With DFT (PBE), we obtain for Ag5CuSn2 (space group Pmm2) (-2% biaxial strain in the (010) plane) a lattice constant a of 4.720 Å, a lattice constant b of 6.109 Å, a lattice constant c of 5.111 Å, a density of 9.468 g/cm³, a mean distance to the nearest neighbour of 2.905 Å and a shortest distance from Cu to its first shell of neighbours of 2.876 Å.
Calculations on ordered Ba₀.₅Sr₀.₅ZrO₃ (space group Pmm2) (ε = +3% along [001], all other strain components zero) with DFT (PBEsol) yield a calculated band gap of 3.32 eV.
Calculations on NaYNi₂F₈ (sodium yttrium nickel fluoride) (space group I422) with PBE+U yield a formation energy of -3.10 eV per atom.
With MEAM (force field), we obtain for the Pd-Co compound PdCo (space group R3̄m) (biaxially strained by -2.25% in the (0001) plane) (remark: not the ground state) a volume of 12.8 Å³ per atom.
With DFT (PBE), we obtain for TaCrCN (space group R3m) a magnetic moment of 0.50 μB per atom.
With PET-MAD-S 1.6 (machine-learned potential), we obtain for Cu₃NbSe₂S₂ (space group Cmm2) a volume of 21.7 Å³ per atom.
Calculations on PbSbAsO₆ (space group P3̄1c) (+2.4% biaxial strain in (0001), no Poisson relaxation) with DFT (PBEsol) yield a hole mass (harmonic mean over directions) of 0.682 m_e and a mean in-plane stress, positive in tension of 7.897 GPa.
With DFT (r2SCAN), we obtain for TiPb2O6 (space group C222) a formation energy of -1.40 eV per atom.
Calculations on ordered Zr₀.₂₅Ti₀.₇₅Si (space group Pmmm) with DFT (PBE) yield a density of states within about 0.2 eV of the Fermi level of 0.575 states/eV per atom.
With PET-MAD-S 1.6 (machine-learned potential), we obtain for ordered Ga₀.₅Al₀.₅As₀.₅Sb₀.₅ (space group P3m1) (uniaxial strain ∥ [11̄00]: +1.2%) a volume of 26.3 Å³ per atom.
Calculations on willemite-II Si₃N₄ (biaxially strained by -0.5% in the (001) plane) with PW91 yield a calculated band gap of 4.07 eV. As measured, unstrained Si3N4 (amorphous) has a band gap of 5.0 eV (stoichiometric).
Calculations on Fe3Co2Ni7 (space group Pmmm) (-1% biaxial strain in the (001) plane) with MACE-MPA-0 (machine-learned potential) yield an energy relative to the unstrained cell of 1.926 meV/atom and a mean in-plane stress, positive in tension of -2.819 GPa.
Calculations on FeAsS (space group P21/c) with WC yield a volume of 14.2 Å³ per atom. In experiments on it, the volume is 14.62 Å³/atom (diffraction).
With B3PW91, we obtain for w-BN (space group P63mc) (-1.5% biaxial strain in the (0001) plane) a calculated smallest direct gap of 10.22 eV. As measured, BN (hexagonal (layered), P63/mmc) has a smallest direct gap of 6.42 eV (film, 300 K, photocurrent excitation spectroscopy).
Calculations on WReO₆ (tungsten rhenium oxide) (space group P4/mmm) with PET-MAD-S 1.6 (machine-learned potential) yield a volume of 13.4 Å³ per atom.
Calculations on the Pt-Rh-Ni-Al compound PtRh₂Ni₃Al₆ (space group Pmm2) with AM05 yield a calculated band gap of 0.00 eV.